Calculated properties

Crystal  Space group  Case  Method  Theoretical band gap [eV]  measured
InZn  C2/m  -  HISS+SOC  0.0  -
InNbO4  Pnc2  -  DD-r²SCANH  5.6  -
LuCoIrGe2  I-4m2  -1.5% biaxial strain in the (001) plane  PBEsol+DMFT  0.0  -
Hf₂In₂N  R-3m  at 8 GPa  HSE06  0.0  -
Mg₄ZnO₅  Immm  at 6 GPa  TM  3.5  -
IrCd₂  Fm-3m  on the lattice of IrIn2  HSE06  0.0  -
SrPbCl₄  P4/mmm  -  DD-RSH-CAM+SOC  5.0  -
LuTaN₂  P6₃/mmc  -  TPSS  0.0  -
InTe  R-3m  -  HSE06+D3(BJ)  0.9  InTe (tetragonal TlSe-type, I4/mcm): band gap = 0.4 eV (77 K, scanning tunnelling spectroscopy)
TiWSi  P4/nmm  -  HSE06  0.0  -
Ag₂PbGeCl₆  R3  -  r²SCAN+rVV10+SOC  2.7  -
SrCaMgSe₃  C2/c  -  HSE06  3.2  -
TlHfS₂Cl  P2₁/m  -1.5% uniaxial strain along [010]  OFR2  1.4  -
Ca₂LaTaO₆  C2/m  +1.12% shear strain between [100] and [010]  AM05  3.4  -
Bi₄Sb₂S₃  P-3m1  -  HSE06+D3  0.8  -
HfWO₅  Amm2  -  HISS  1.9  -
ScAlRh₂  Fm-3m  -  HSE06  0.0  -
AlN  F-43m  at 8 GPa  HSE06  4.7  AlN (zincblende, F-43m) at ambient pressure: band gap = 5.34 eV
Zr₄V₂C₃  P31m  -  r2SCAN  0.0  -
Pd₅In  Cmmm  -  LDA  0.0  -
LiCaYF₆  P3  -  PBEsol  8.1  -
ScGaSe2O6F2  Pm  on the lattice of LuScSe2O6F2  r²SCAN+D3(BJ)-ATM  2.8  -
RuTiAl  I4mm  -  LAK  0.0  -
KTaO₃  Pm-3m  -  PBEsol0  4.2  band gap = 3.5 eV (perovskite)